Computed values

1. ordered Sn0.25Ge0.125Si0.625 [Cmm2, orthorhombic]: HSE03 theoretical band gap 0.6 eV
2. ordered Sc0.875In0.125N [Cmmm, orthorhombic]: PBEsol hole mass (harmonic mean over directions) 0.378 m_e, shear modulus (Hill average) 151.0 GPa, Young's modulus (Hill average) 364.9 GPa, Poisson's ratio (Hill average) 0.208, longitudinal speed of sound in a polycrystal 9.086 km/s
3. SrTiO3 [P21/m, monoclinic], uniaxially strained by -1.5% along [001]: r2SCAN (remark: without LO-TO splitting) highest zone-center phonon frequency 841 cm-1; vs experimental value: unstrained SrTiO3 (cubic perovskite, Pm-3m): highest zone-centre phonon = 544 cm⁻¹ (single crystal, 300 K, infrared ellipsometry)
4. TiMoPtNi [Pmmm, orthorhombic]: PBEsol density of states within about 0.2 eV of the Fermi level 0.792 states/eV per atom, mean Fermi velocity 3.891 10⁵ m/s, shear modulus (Hill average) 104.8 GPa, Young's modulus (Hill average) 273.9 GPa, Drude plasma energy (mean over directions) 5.448 eV, resistivity times mean free path, ρλ (mean over directions) 8.350 10⁻¹⁶ Ω m²
5. LuSbCl6 [C2, monoclinic]: HSEsol theoretical smallest direct gap 4.457 eV
6. CsKRb2Te2 [P-3m1, trigonal]: PET-OMAD-S (machine-learned potential) elastic constant C44 7.34 GPa, Poisson's ratio (Hill average) 0.292, longitudinal speed of sound in a polycrystal 2.377 km/s, transverse speed of sound in a polycrystal 1.288 km/s, elastic Debye temperature 123.9 K
7. CdZn2SSe2 [Cm], +2% uniaxial strain along [100]: r2SCAN static dielectric constant 10
8. L21 GdPd2In: BEEF-vdW net magnetic moment 1.8 μB/atom